First-principles data

* Ag1 In1 [Pmma]: r2SCAN meta-GGA volume 20.4 Å³ per atom
* brownmillerite Sr$_2$ScGaO$_5$: DFT (PBE) net moment 0.00 μB per atom
* Li2 Ni1 O4 Ti1 [Imma]: DFT (PBE) net moment 0.00 μB per atom
* F3 Sc1 [Fd$\bar{3}$m]: HSE06 hybrid DFT calculated band gap 9.35 eV
* KNaPt2Te4 [Cm]: DFT (PBE) volume 30.1 Å³ per atom
* BaCrAs2 [Imm2]: DFT (PBE) density 5.73 g/cm³, energy above competing phases 58 meV/atom, cohesive energy 3.58 eV/atom, states at Fermi level 0.67 per eV per atom
* Au1 Cs5 Se2 [P4/nmm]: r2SCAN meta-GGA volume 47.5 Å³ per atom
* B4 Fe6 Lu1 Sc1 [P6/mmm]: r2SCAN meta-GGA density 7.59 g/cm³, cohesive energy 5.38 eV/atom, states at Fermi level 0.545 per eV per atom
* Tb2NiN2 [I4/mmm]: r2SCAN meta-GGA bulk modulus 154 GPa
* F3 Mo1 [Pnma]: HSE06 hybrid DFT largest atomic moment 1.44 μB, magnetisation 0.00 T [measured: F3 Mo1 (rhombohedral VF3 type, R-3c): ordered moment = 3 μB (for Mo, approximate, neutron diffraction)]
* CeCuSi [P63/mmc]: DFT (PBE) energy of formation -0.56 eV per atom
* Sr2Cu2O5 [Pmma]: DFT (PBEsol) density 5.71 g/cm³, states at Fermi level 0.49 per eV per atom
* Ga1 Te1 Zr1 [P4/nmm]: r2SCAN meta-GGA calculated band gap 0.00 eV
* Ga4 Sr3 Zn2 [P$\bar{3}$m1]: r2SCAN meta-GGA net moment 0.00 μB per atom
* O9 Sc2 Se3 [P6$_3$/m]: HSE06 hybrid DFT calculated band gap 5.78 eV
* Cu1 Zr2 [P6$_3$/mmc]: r2SCAN meta-GGA largest atomic moment 0.57 μB, magnetisation 0.29 T, size of the spin polarisation at Fermi level 46 %, lead of parallel spins over the best other order 9 meV per magnetic atom
* double perovskite Sr$_2$ZnWO$_6$ [P2$_1$/c], gap: HSE06, wavelength: 589, thickness: 500: r2SCAN with independent particles and HSE06's gap, at long wavelengths long-wave refractive index by independent particles 2.08, long-wave birefringence by independent particles 0.008
* Sc1 Te2 [Pa$\bar{3}$]: DFT (PBE) energy of formation -0.84 eV per atom
* Ba1 Bi1 I1 O2 [Cmcm]: DD-r2SCANH with spin-orbit coupling calculated band gap 4.55 eV
* Co4 Mn11 O24 [Cm]: r2SCAN+U largest atomic moment 4.01 μB, magnetisation 0.72 T, lead of parallel spins over the best other order -39 meV per magnetic atom
* Ba1 K2 O4 [Ibam]: r2SCAN meta-GGA volume 18.1 Å³ per atom
* K1 Na1 O5 Si2 [P2$_1$]: r2SCAN meta-GGA volume 14.9 Å³ per atom [measured: K1 Na1 O5 Si2 (P21/c): volume = 14.52 Å³/atom (diffraction)]
* F3 O1 Pa1 [Cm]: r2SCAN+rVV10 volume 13.1 Å³ per atom
* Sr2Ag2ZrS5 [C2/m]: r2SCAN meta-GGA calculated least direct gap 0.91 eV
* CsLi2NbSe4 [P-42m]: HSE06 hybrid DFT calculated band gap 2.91 eV
* RbFe2OCl5 [P-1]: r2SCAN+U density 2.48 g/cm³, energy above competing phases 34 meV/atom
* F3 La1 [Pmmn]: r2SCAN meta-GGA calculated band gap 6.28 eV [measured: F3 La1 (P-3c1): band gap = 10.0 eV (approximate value)]
* RbGaS2 [C2/c]: HSE06 hybrid DFT calculated least direct gap 4.26 eV
* GdPtSi [P63/mmc]: DFT (PBE) energy of formation -1.13 eV per atom
* CsCu2VSe4 [Ama2]: DFT (PBE) density 4.64 g/cm³, energy above competing phases -56 meV/atom, cohesive energy 3.69 eV/atom
* Ba2 N15 Rb1 [P2/c]: r2SCAN meta-GGA energy of formation -0.23 eV per atom
* Fe2 O13 V4 [C2/m]: r2SCAN+U largest atomic moment 3.76 μB, magnetisation 0.00 T, lead of parallel spins over the best other order -5.8 meV per magnetic atom